CsCuI₃ (P6₃/mmc, no. 194) | DFT (PBE) | DOS within ~0.2 eV of E_F: 0.906 states/eV per atom
AlN, -1.6% [112̄0] uniaxial strain | PBE+D3(BJ) | computed minimum vertical band gap: 4.406 eV; vs experimental value: unstrained AlN (adamantine, P63mc): band gap = 6.2 eV (300 K)
Pt₅Se₄ (P2₁/c, no. 14), ε_biax = -4.5% in the (001) plane | PET-OMat-S (machine-learned potential) | mean atomic volume: 18.3 Å^3/atom; vs experimental value: unstrained Pt5Se4 (P21/c): volume = 18.35 Å³/atom (diffraction)
merenskyite (PdTe₂) | PBE+D3(BJ) | product of resistivity and electron mean free path in the ab plane: 11.68 10⁻¹⁶ Ω m² | ρ_0λ along c: 12.54 10⁻¹⁶ Ω m²
ordered Mg₀.₅Zn₀.₅Se (R3m, no. 160) | MACE-MPA-0 (machine-learned potential) (remark: without LO-TO splitting) | top zone-centre optical mode: 277 cm^-1
ZnSnO3 (R32), +2.4% biaxial strain in the (0001) plane, other dimensions held | GLLB-SC | computed energy band gap: 2.48 eV; vs experimental value: ZnSnO3 (phase not stated): band gap = 3.5 eV (1e+20 carriers per cm³)
K₂AgI₃ (P3̄m1, no. 164) | r2SCAN meta-GGA | effective mass of electrons: 0.33 m_0
O3-LiCoO₂, +1% [0001] uniaxial strain | WC | computed minimum vertical band gap: 0.994 eV
MoGeSi (P2₁/m, no. 11), uniaxial strain ∥ [100]: +3%, transverse dimensions constant | PET-OMat-S (machine-learned potential) | strain energy per atom: 10.72 meV atom⁻¹ | longitudinal stress in uniaxial tension (+) or compression (−): 7.390 GPa
B2 HfRu (Pm3̄m, no. 221) | DFT (PBEsol) | DOS within ~0.2 eV of E_F: 0.216 states/eV per atom
ordered Al₀.₂₅In₀.₇₅P (P4̄3m, no. 215), -1% [110] uniaxial strain | DFT (PBEsol) | lowest q = 0 optical phonon frequency ν_opt (minus sign if imaginary): 63.35 cm^-1
CdI2-type HfSe₂ | optB88-vdW | mean atomic volume: 25.4 Å^3/atom
Cu₂MnSnTe₄ (I4̄2m, no. 121) | r2SCAN meta-GGA | magnetic moment per atom: 0.61 μ_B/atom
willemite-II Si₃N₄ (I4̄3d, no. 220), ε_biax = -3% in the (111) plane | PBE0@PBE | computed energy band gap: 6.15 eV; vs experimental value: unstrained Si3N4 (amorphous): band gap = 5.0 eV (approximate value)
InLi7O4 (C2/m) | revPBE (remark: doubtful: it includes the strain energy of another functional's geometry) | ΔE_f: -1.34 eV per atom
Ga₅SbSe₉, sheet | DFT (PBEsol) (remark: doubtful) | IP: 5.69 eV